Calculated properties

According to r²SCAN, FeCoAs2 (P21/m) has a ρ_calc of 8.15 g cm⁻³, an energy above the convex hull of competing phases of 100 meV per atom, an atomization energy per atom of 3.92 eV per atom and a density of states at the Fermi level of 0.40 per eV per atom. At the r2SCAN+rVV10 level, Th2ScH6 (I4/mmm) shows a ρ_calc of 7.91 g cm⁻³, an energy above the convex hull of competing phases of 19 meV per atom, an atomization energy per atom of 4.08 eV per atom and a density of states at the Fermi level of 0.22 per eV per atom. Experiment gives Sr2MnWO6 (P21/c) an ordered moment of 4.54 μB (for Mn, 2.4 K, neutron powder diffraction). At the PBEsol level, Sr2MnWO6 (P21/c) shows a maximum atomic magnetic moment μ_max of 3.89 μ_B, a spontaneous magnetization of 0.00 T and a lowest energy among non-FM spin configurations, referenced to FM of -49 meV per magnetic atom. According to PBEsol, Co4Be3As (Im-3m) has a net spin moment of 0.00 μB/atom. At the r2SCAN+D4 level, bismuth oxyselenide (Bi2O2Se) (C2/m) shows a net spin moment of 0.00 μB/atom. At the HSE06 level, Ca3Mn2N2F4 (Immm) shows a calculated minimum direct energy gap of 2.08 eV and a ρ_calc of 3.63 g cm⁻³. According to r2SCAN+rVV10, half-Heusler YPdSb (F-43m) has a ρ_calc of 7.50 g cm⁻³, an energy above the convex hull of competing phases of -130 meV per atom and an atomization energy per atom of 5.10 eV per atom. According to r²SCAN, KCoSi2O6 (C2/c) has a calculated bandgap energy of 1.16 eV. According to RPBE against the same mixture, LiBPO4F (P21) (compare: mixture) has a RPBE reaction energy for formation from the competing phases of -12 meV per atom. At the PBE level, KFeO3 (Fd-3m) shows a ρ_calc of 3.79 g cm⁻³, an energy above the convex hull of competing phases of 184 meV per atom, an atomization energy per atom of 4.22 eV per atom and a density of states at the Fermi level of 0.02 per eV per atom. At the PBE0 level, potassium tetrafluoroborate (KBF4) (R3m) shows a net spin moment of 0.00 μB/atom. At the HSE06 level, lutetium oxychloride (LuOCl) (P4/nmm) shows a ρ_calc of 6.70 g cm⁻³.